{"compound": "trigonal In2GaTeSe2", "space_group": "P3m1, no. 156", "system": "ε_[11-20] = +0.8%, uniaxial", "method": "r2SCAN+D3(BJ)", "average lateral strain [%]": -0.216}
{"compound": "orthorhombic Sc3VO4Br4", "space_group": "Fmm2, no. 42", "system": "at 1.5 GPa", "method": "r2SCAN+D3(BJ)", "lowest ω_opt(Γ) (< 0 if imaginary) [cm^-1]": 55.80}
{"compound": "orthorhombic Mo2IrNi", "space_group": "Pmmm, no. 47", "method": "HSE", "remark": "doubtful: it includes the strain energy of another functional's geometry", "ΔE_f [eV/atom]": -0.10}
{"compound": "MgHfPtZn", "space_group": "F-43m", "system": "at 5 GPa", "method": "r²SCAN", "average volume per atom [Å^3/atom]": 16.3}
{"compound": "trigonal RuRh2Ag", "space_group": "P3m1, no. 156", "system": "using the RuCo2Ag cell parameters", "method": "r²SCAN", "calculated band gap [eV]": 0.00}
{"compound": "orthorhombic InGaO3", "space_group": "Cmc2_1, no. 36", "method": "HSE06+D3(BJ)", "calculated lowest direct bandgap [eV]": 3.487, "measured": "InGaO3 (β-Ga2O3 type, C2/m): band gap 3.3 eV (approximate)"}
{"compound": "monoclinic HgTl2SnI4", "space_group": "C2/m, no. 12", "method": "OFR2", "electron effective mass m* [mₑ]": 0.29}
{"compound": "orthorhombic KTlS3", "space_group": "Cmc2_1, no. 36", "method": "GGA-PBEsol", "remark": "doubtful", "mean electronic dielectric constant ε_∞": 7.757, "polarization-averaged long-wavelength refractive index": 2.785}
{"compound": "tetragonal ordered Hf0.5Ti0.5Au", "space_group": "P4mm, no. 99", "system": "at 10 GPa", "method": "PET-OMat-S (machine-learned potential)", "average volume per atom [Å^3/atom]": 17.2}
{"compound": "orthorhombic GaAl2N3", "space_group": "Immm, no. 71", "system": "under biaxial strain of -0.75% in the (010) plane", "method": "LDA", "calculated lowest direct bandgap [eV]": 2.931, "measured": "GaAl2N3 (alloy, P63mc): band gap 4.87 eV (film, optical transmittance and reflectance)"}
{"compound": "CuAuIn4", "space_group": "P4/mmm", "method": "r²SCAN", "mass density [g/cc]": 8.970, "mean nearest-neighbor separation [Å]": 2.757, "length of lattice vector a [Å]": 4.530, "c lattice constant [Å]": 6.493, "mean distance d_avg of the 8 nearest atoms from the Cu site [Å]": 2.742}
{"compound": "orthorhombic TiCuGaAl", "space_group": "Pmmm, no. 47", "method": "HSE12s", "lowest ω_opt(Γ) (< 0 if imaginary) [cm^-1]": 135.7}